First-principles data

SrPtCu4 (P-6m2)
functional: PBEsol
resistivity ρ at 300 K: 9.4 μΩ cm

NiCuAs2 (nickel copper arsenide) (P-3m1)
functional: LDA
calculated band gap: 0.00 eV

Cu3AsS4 (P-43m)
functional: r2SCAN+SOC
atomic volume: 18.2 Å³/atom
experiment: Cu3AsS4 (Pmn21): volume = 18.37 Å³/atom (diffraction)

ordered AgSi0.5Sn0.5 (P4/mmm)
functional: PBEsol
ρλ product along [001]: 10.65 10⁻¹⁶ Ω m²

Al4N3P (Pm)
functional: PBEsol
harmonic mean of the directional hole effective masses: 0.381 m_0
polycrystalline shear modulus in the Voigt-Reuss-Hill approximation: 81.82 GPa
isotropic Young's modulus in the Voigt–Reuss–Hill (VRH) scheme: 208.4 GPa
νH: 0.273
Vickers hardness predicted by an empirical model: 12.36 GPa

FeNi2ZnN (iron nickel zinc nitride) (P4/mmm)
functional: HSE12s
remark: doubtful
calculated band gap: 0.00 eV

intermetallic ScPtRhZn (I-4m2)
functional: PBEsol
lowest q = 0 optical phonon frequency ν_opt (minus sign if imaginary): 140.6 1/cm

In2CH2 (P-3m1)
functional: TM
ΔHf: 0.64 eV atom⁻¹